Benchmark for ZnCl2·3H2O (P-1)

### Volume
| source | value | notes |
|---|---|---|
| r2SCAN+rVV10 | 11.76 Å³/atom | calculated |
| experiment | 12.34 Å³/atom | 254 K, diffraction |